Calculated properties

compound & space group & case & method & remark & V/N [Å3/atom] & observed \\
\hline
La-Rh-Ga compound LaRh3Ga2 & P6/mmm & - & HISS+SOC & - & 17.3 & - \\
Mn-Fe-Pb compound Mn2FePb & F-43m & - & HSE06 & not the ground state & 18.7 & - \\
Al2STe2 & I41md & - & r2SCAN & - & 34.5 & - \\
Hg3Se2Te & P3m1 & - & PBEsol+U+D4 & - & 30.0 & - \\
ordered Cd0.75Hg0.25Te & P-43m & - & PBEsol+D3(BJ) & - & 32.9 & - \\
Ag-In-Sn compound AgInSn & P42/mmc & - & LDA & - & 23.5 & - \\
ZrAgInAl & Pmmm & - & HSE06 & - & 19.3 & - \\
cesium gallium chloride (Cs2GaCl5) & I4mm & - & PBEsol & - & 33.4 & - \\
TaNO & C2/m & - & BLYP & - & 14.1 & volume = 13.51 Å³/atom (diffraction) \\
Ag2ZnSiS4 & Pc & +1.5% biaxial strain in the (010) plane & HSE06 & - & 21.5 & - \\
TiWS2Te2 & P-6m2 & - & rVV10 & - & 22.7 & - \\
Sn3PbS3Se & Pmmm & - & r2SCAN & - & 25.6 & - \\